Computed values

Formula; Symmetry; System; Method; Remark; Result; measured
hawleyite (cadmium sulfide); -; (110) biaxial strain, ε = +1.5%; GLLB-SC; -; calculated band gap 2.21 eV; unstrained CdS (cubic, F-43m): band gap = 2.5 eV (298 K)
InBN2; Cmm2, #35; -; HSE06@PBE; -; calculated band gap 1.01 eV; -
PbSrSn2O6; Fm-3m, #225; -; r²SCAN; -; volume 13.5 Å³/atom; -
lithium monosilicide; Immm, #71; -; PBEsol; -; "density of states within about 0.2 eV of the Fermi level 0.187 states/eV per atom; mean Fermi velocity 6.714 10⁵ m/s"; -
In2GaAlSb4; P1, #1; -; PBE; -; volume 33.2 Å³/atom; -
Al2PSb; R3m, #160; (10-10) biaxial strain, ε = -1%; PBEsol; without LO-TO splitting; highest zone-center phonon 423 cm-1; -
silver subfluoride; P-3m1, #164; -; LDA; -; "lattice constant a 2.889 Å; lattice constant c 5.685 Å; density 9.488 g/cm³; mean distance to the nearest neighbour 2.416 Å"; a = 2.989 Å (anti-CdI2 type), density = 8.6 g/cm³ (hexagonal)
NiAl5; C2/m, #12; uniaxial strain ∥ [100]: -4.5%; EAM (force field); -; volume 14.6 Å³/atom; -
Au2Te2S; -; free-standing 2D crystal; PBE+rVV10L; -; density of states within about 0.2 eV of the Fermi level 0.591 states/eV per atom; -
In2PSb; R3m, #160; -; PBE; -; "lattice constant a 4.449 Å; lattice constant c 21.91 Å; density 5.070 g/cm³; mean distance to the nearest neighbour 2.659 Å"; -
Ta2NbCo9; P4/mmm; -0.75% uniaxial strain along [110]; PBE; -; "density of states within about 0.4 eV of the Fermi level 1.070 states/eV per atom; energy relative to the unstrained cell 0.847 meV/atom; uniaxial stress, positive in tension -2.871 GPa"; -
fcc Ir; Fm-3m; -; PBE; -; bulk modulus 349 GPa; bulk modulus = 357 GPa
cubic lithium bismuthide; -; -; PBEsol; -; formation energy -0.57 eV/atom; formation enthalpy = -234 kJ/mol
A15 vanadium-gallium; Pm-3n, #223; +3.38% shear, axes [110] and [001]; PBEsol; -; "density of states within about 0.2 eV of the Fermi level 1.751 states/eV per atom; energy relative to the unstrained cell 0.707 meV/atom; shear stress 0.641 GPa"; -
tetrataenite (NiFe); -; -; r²SCAN; -; magnetic moment 1.76 μB/atom; Fe0.5Ni0.5 (alloy, Fm-3m): saturation moment per atom = 1.69 μB (experimental value quoted from Swartzendruber et al.)
Sr4In2PN; Amm2, #38; uniaxial strain ∥ [100]: +2%; PBE; -; volume 30.8 Å³/atom; -
Fe3O5; Amm2, #38; -; PBE; -; longest distance from O to its first shell of neighbours 2.115 Å; -
In2PAs; P-4m2; -; PBE; -; volume 27.8 Å³/atom; -
MnRhGe; P-62m, #189; uniaxial strain ∥ [1-100]: -2%; SevenNet-l3i5 (machine-learned potential); -; volume 14.9 Å³/atom; unstrained MnRhGe (Ima2): volume = 14.71 Å³/atom (diffraction)
KAgAlF5; Pmmm; +3.38% shear strain between [001] and [100]; PBE+D3; -; electron effective mass 0.68 m_e; -
4H-germanium; -; (0001) biaxial strain, ε = +1%; B3LYP; doubtful: the step to a band edge, which was taken from another method's bands, may not hold here; calculated band gap 0.19 eV; -
LaCo2B2; I4/mmm, #139; (001) biaxial strain, ε = +0.8%; LDA; -; volume 12.8 Å³/atom; -
Cs4MnAs2Cl12; R-3m, #166; -; PBEsol; -; "elastic constant C13 9.15 GPa; elastic constant C33 32.34 GPa; elastic constant C44 8.77 GPa"; -
LaSbAl2O6; R32, #155; -; PBE; -; "density 6.217 g/cm³; mean distance to the nearest neighbour 2.014 Å; lattice constant a 5.387 Å; lattice constant c 13.09 Å; mean distance from the Sb site to its 3 nearest neighbours 2.334 Å"; -
KAlHf2S5O; Amm2, #38; at the lattice parameters of RbAlHf2S5O; HSE06@PBE; -; calculated smallest direct gap 2.334 eV; -
Co3Pt2Ni2; I4/mmm; -; PBE; -; volume 12.4 Å³/atom; -
Na2AgBi3S6; C2/m, #12; (001) biaxial strain, ε = +1%; LDA; doubtful; hole mass (harmonic mean over directions) 0.457 m_e; -
ZrSnTe4; P3m1, #156; (0001) biaxial strain, ε = +1.6%; PBE; -; density of states within about 0.2 eV of the Fermi level 0.373 states/eV per atom; -
AgInOSe; Pmm2, #25; pressurized to 2 GPa; PBEsol+D3(BJ); -; density of states within about 0.2 eV of the Fermi level 0.327 states/eV per atom; -
HfTi2Ta3N6; Pmm2, #25; uniaxial strain ∥ [001]: +0.75%; PBE; -; "lattice constant a 3.093 Å; lattice constant b 4.374 Å; lattice constant c 9.419 Å; density 11.74 g/cm³; mean distance to the nearest neighbour 2.174 Å; shortest distance from Ti to its first shell of neighbours 2.138 Å"; -
AgRu; Pmma, #51; -; MACE-MPA-0 (machine-learned potential); -; volume 15.8 Å³/atom; -
MgPb; Pmma, #51; (001)-plane biaxial strain: +3%, cell clamped out of plane; revPBE; -; calculated band gap 0.00 eV; -